DFT results

Crystal; Space group; Case; Method; Remark; Result; lab value
S1 Sb8 Se6 Te5; -; 2D form; LDA; -; "m_h* (harmonic average over directions) 0.249 m_0; alloy formation energy referenced to the corresponding Sb₄Se₃Te₃ and Sb₄Se₃S₃ sheets 2.472 meV atom⁻¹"; -
C1 N2 Ti3; Immm, orthorhombic; -; r²SCAN; doubtful: it includes the strain energy of another functional's geometry; ΔE_f -1.70 eV per atom; -
RhO2; P42/mnm; -; GGA-PBE; doubtful; ΔE_f -0.84 eV per atom; formation enthalpy -245 kJ/mol, or -0.846 eV per atom (extrapolated from measurements at 850 to 1,050 K, at 298 K, from a solid-state electrochemical cell's emf)
N2 Na3 O6 P1; Imm2, orthorhombic; (010) slab, 15.7 Å film; HSE06@PBE; -; calculated minimum direct band gap 4.163 eV; -
Au1 Mg3; P6₃/mmc, hexagonal; (0001) slab, 12.8 Å film; r2SCAN+rVV10; doubtful; density of states within about 0.2 eV of the Fermi energy 0.328 states/eV per atom; -
Al1 In2 P2 Sb1; P3m1, trigonal; neutral In vacancy (VIn) (site 1 of 4), 36-atom cell; PBE+D3(BJ); doubtful; "total spin magnetic moment of the cell 0.031 μ_B; maximum atom-resolved spin moment 0.007 μ_B"; -
C1 Ge1 Si2; R3m, rhombohedral; neutral C vacancy (VC), 28-atom cell, from the pure elements; MACE-MPA-0 (machine-learned potential); -; energy of formation -0.75 eV; -
Ge1 Si1 W1; C2/m, monoclinic; (100) slab, 12.4 Å film; GGA-PBEsol; -; calculated band gap 0.00 eV; -